| Crystal | Symmetry | Case | Functional | Remark | Result | observed |
|---|---|---|---|---|---|---|
| rhombohedral Zr2Hf2C3P | R-3m | - | PBEsol | - | density 9.159 g/cm³; mean distance to the nearest neighbour 2.332 Å; lattice constant a 3.355 Å; lattice constant c 33.84 Å; mean distance from the P site to its 6 nearest neighbours 2.607 Å | - |
| rhombohedral Mg3CdSSe3 | R3m | - | HSE06@PBE | - | theoretical smallest direct gap 3.015 eV | - |
| trigonal tungsten molybdenum sulfide (WMoS4) | P-3m1 | -2% biaxial strain in the (0001) plane | PBE+D3(BJ) | - | energy relative to the unstrained cell 13.66 meV/atom; mean in-plane stress, positive in tension -6.331 GPa | - |
| monoclinic hafnium titanium nitride (Hf2TiN3) | C2/m | C2/m order | LDA | - | density of states within about 0.4 eV of the Fermi level 0.369 states/eV per atom | - |
| Ge4C | I-4m2 | - | GFN1-xTB (tight binding) | - | shear modulus (Hill average) 43.44 GPa; Young's modulus (Hill average) 112.5 GPa; elastic constant C11 161.5 GPa; elastic constant C12 51.36 GPa; elastic constant C13 64.85 GPa; elastic constant C33 136.2 GPa | - |
| tetragonal indium scandium nitride (InScN2) | P4/mmm | - | PBEsol | - | theoretical smallest direct gap 0.876 eV | - |
| trigonal titanium oxide (TiO2) | P3_121 | - | PET-OMat-S (machine-learned potential) | - | volume 20 Å³ per atom | TiO2 (P42/mnm): volume = 10.41 Å³/atom (diffraction) |
| rhombohedral magnesium zinc tin oxide (MgZnSn2O6) | R3 | +2.4% biaxial strain in the (0001) plane | PBEsol | - | lattice constant a 5.420 Å; lattice constant c 13.83 Å; density 5.990 g/cm³; mean distance to the nearest neighbour 2.062 Å; shortest distance from Mg to its first shell of neighbours 2.085 Å; longest distance from Mg to its first shell of neighbours 2.217 Å | - |
| tetragonal intermetallic Cu3Al | P4/mmm | -1.5% uniaxial strain along [001] | PBE | without LO-TO splitting | highest zone-center phonon 282 cm⁻¹ | - |
| zinc-blende HgSe | - | on the lattice of CdSe | MACE-MPA-0 (machine-learned potential) | - | bulk modulus 44 GPa | unstrained HgSe (F-43m): bulk modulus = 53.8 GPa |
| monoclinic BaSeS | Cc | - | PBE0@PBE | - | theoretical band gap 2.6 eV | - |
| orthorhombic yttrium niobium oxide (YNbO4) | Imm2 | - | PBE | doubtful | hole mass (harmonic mean over directions) 4.871 m_e | - |
| iron selenide (FeSe) | - | two-dimensional crystal, -1.5% biaxial strain in its plane | PBEsol | doubtful | density of states within about 0.2 eV of the Fermi level 0.736 states/eV per atom | - |
| tetragonal titanium selenide (TiSe2) | P4_2/nmc | at 8 GPa | LDA | - | lowest optical phonon at the zone centre (negative if imaginary) -61.53 cm⁻¹ | - |
| tetragonal potassium lanthanum titanium oxide (KLaTi2O6) | P4/mmm | - | MACE-MPA-0 (machine-learned potential) | - | volume 12 Å³ per atom | - |
| WMo3O12 | Pm | - | r2SCAN+rVV10 | - | theoretical smallest direct gap 2.586 eV | - |